Computed values

With HSE06+D3, we obtain for InGaTe2 (space group Cm) an average volume per atom of 30.8 Å³/atom. Experiment gives Tl2SnS3 (C2/m) a volume of 27.15 Å³/atom (diffraction). Calculations on Tl2SnS3 (space group No. 62) with r2SCAN+rVV10 yield an average volume per atom of 27.8 Å³/atom. Calculations on Zr4MoSi3 (space group I4/mcm) with PBEsol yield an average volume per atom of 17.7 Å³/atom. With r2SCAN, we obtain for LaNb2O6 (space group No. 51) an average volume per atom of 13.9 Å³/atom. With HSEsol, we obtain for SrHg3Ti4O12 (space group No. 146) an average volume per atom of 11.1 Å³/atom. Calculations on cubic perovskite SrHfO3 with PBE0 yield an average volume per atom of 14.0 Å³/atom. With PBEsol, we obtain for HfBeGa2 (space group P4/mmm) an average volume per atom of 14.7 Å³/atom. Calculations on Pb2Cu3PdO7 (space group P2/m) with r2SCAN yield an average volume per atom of 12.8 Å³/atom. With r2SCAN+rVV10, we obtain for Cu2Sb2Se3 (space group No. 11) an average volume per atom of 24.6 Å³/atom. Calculations on CaAl3(NO2)F12 (space group No. 63) with r2SCAN+rVV10 yield an average volume per atom of 14.1 Å³/atom. With r2SCAN, we obtain for VCu5AgBe3 (space group No. 99) an average volume per atom of 11.2 Å³/atom. Calculations on Ni2Ge (space group No. 62) with r2SCAN yield an average volume per atom of 11.6 Å³/atom. With r2SCAN, we obtain for TlPb2LaSnSe5 (space group No. 160) an average volume per atom of 30.6 Å³/atom. With HSE06, we obtain for NbSiO4 (space group No. 141) an average volume per atom of 10.6 Å³/atom. Calculations on Cs2HgGeTe4 (space group C2/c) with r2SCAN+rVV10 yield an average volume per atom of 41.4 Å³/atom. With r2SCAN+U, we obtain for Al2GeV2O10 (space group Cmcm) an average volume per atom of 10.8 Å³/atom. Calculations on ordered Mg0.8Cd0.2S (space group No. 166) with r2SCAN yield an average volume per atom of 18.2 Å³/atom. Calculations on Sc3BiN (space group No. 221) with PBEsol yield an average volume per atom of 17.6 Å³/atom. Calculations on Mg4NiO5 (space group No. 194) with r2SCAN+U yield an average volume per atom of 9.3 Å³/atom. As measured, BaTi2O5 (C2) has a volume of 12.70 Å³/atom (293 K, diffraction). With r2SCAN, we obtain for BaTi2O5 (space group C2) an average volume per atom of 12.8 Å³/atom. With r2SCAN, we obtain for Sc9Ta3Mo8Ge4Si12 (space group No. 6) an average volume per atom of 16.2 Å³/atom. Calculations on Ti3Ag3C2 (space group R-3m) with r2SCAN yield an average volume per atom of 14.1 Å³/atom. With r2SCAN, we obtain for Tl2CuZnScTe4 (space group R3m) an average volume per atom of 30.0 Å³/atom. Calculations on Sc2GaS4 (space group R-3m) with r2SCAN yield an average volume per atom of 24.8 Å³/atom.